Within LDA (VWN), α-Co in P6₃/mmc is found to have a calculated band gap Eg of 0.00 eV. As measured, it has a band gap of 0 eV (a metal, no gap). Within PBEsol, A15 Cr₃Ge is found to have an electronic density of states near the Fermi level (within about 0.4 eV) of 0.756 states/eV per atom. The (11-20) surface of Al4PAs3 in P3m1 (6.0 Å film) was studied in HSE06, where its conduction band minimum below the vacuum level equals 4.25 eV. tetragonal Sr₃Ti₂O₆ in I4/mmm was studied in SevenNet-0 (machine-learned potential), where its E_form equals -2.92 eV/atom. Within HSE06, K2HfH6 in P-62m is found to have a cell volume per atom of 12.6 Å^3/atom. A (010) slab of monoclinic Sc₆SiSe₃S₂ in C2/m (16.8 Å film) was studied in r2SCAN+SOC, where its work function φ equals 2.83 eV. Within HSEsol, hexagonal Ni₂AuIn in P6mm is found to have a calculated band gap Eg of 0.00 eV. A (101̄0) slab of hexagonal Zr₂Ga in P6₃/mmc (12.5 Å film) was studied in r2SCAN+D3(BJ), where its E_surf equals 2.32 J m-2. tetragonal V₃NbCo₂ in P4/mmm was studied in PBEsol, where its electronic density of states near the Fermi level (within about 0.4 eV) equals 1.394 states/eV per atom, its degree of spin polarisation around EF equals 12.34 % and its maximum spin magnetic moment on a single atom equals 0.841 μB. Within HSE12+SOC, a (112̄0) slab of trigonal Ni₂AuSn₂ in P3m1 (4.3 Å film) (remark: doubtful: it includes the strain energy of another functional's geometry) is found to have an E_surf of 1.11 J m-2. monoclinic Hg₂Al₃GaSe₄Te₄ in C2 was studied in HSE06, where its calculated band gap Eg equals 1.63 eV. Within HSE06, InGaAl6P4As4 in Imm2 is found to have a calculated band gap Eg of 1.82 eV. A neutral Cd vacancy in CdSnBi2 in I-42d (32-atom cell) was studied in r2SCAN, where its average displacement of first-nearest-neighbor atoms away from the defect site equals -0.432 angstrom and its greatest distance moved by any host atom equals 0.470 angstrom. A (101̄0) slab of hexagonal Sc₂ZrO in P6₃/mmc (10.9 Å film) was studied in HSE06, where its calculated band gap Eg equals 0.00 eV. A (110) slab of cubic TiNbMo₂ in Fm3̄m (8.9 Å film) was studied in PBEsol, where its electronic density of states near the Fermi level (within about 0.2 eV) equals 1.031 states/eV per atom. Within evGW@r2SCAN, orthorhombic BaBF₅ in Amm2 is found to have a calculated band gap Eg of 11.94 eV. Within LDA, the V_Ag⁰ defect in monoclinic Ti₃AgAl₄ in P2/m (32-atom cell, from the pure elements) (remark: doubtful: it includes the strain energy of another functional's geometry) is found to have an energy of formation of 1.11 eV. Within r2SCAN, the Sn_Rh⁰ defect in cubic RuRhZnSn in F4̄3m (32-atom cell) is found to have an average displacement of first-nearest-neighbor atoms away from the defect site of 0.138 angstrom and a greatest distance moved by any host atom of 0.151 angstrom. Within PBEsol, rhombohedral Ni in R3̄m is found to have a cell volume per atom of 10.4 Å^3/atom. Experimentally, Ni (Fm-3m) has a volume of 10.94 Å³/atom (diffraction). Within r2SCAN, tetragonal Pt₈Cu in I4/mmm is found to have a cell volume per atom of 15.0 Å^3/atom. Pt3Ag5 in P4/mmm was studied in PET-OMAD-S (machine-learned potential), where its elastic stiffness constant C44 equals 55.20 GPa, its Poisson's ratio (Voigt–Reuss–Hill average) equals 0.365, its longitudinal wave velocity of the polycrystalline aggregate equals 3.796 km s⁻¹, its transverse elastic wave velocity in the polycrystal equals 1.749 km s⁻¹ and its θD^el equals 233.1 K. A (110) slab of tetragonal Pt₅Ni₄ in I4/mmm (22.7 Å film) was studied in r2SCAN, where its mean nearest-neighbour (NN) spacing equals 2.611 angstrom, its extent of the slab's atomic coordinates along the surface normal equals 20.83 angstrom and its minimum atomic pair distance r_min equals 2.534 angstrom. Within HSE06, PtNi5Al6 in Pmmm is found to have an electronic density of states near the Fermi level (within about 0.4 eV) of 0.298 states/eV per atom. Within PBEsol, tetragonal FeCo₂Pt in P4mm is found to have a longitudinal wave velocity of the polycrystalline aggregate of 5.411 km s⁻¹, a transverse elastic wave velocity in the polycrystal of 2.858 km s⁻¹ and a θD^el of 415.9 K.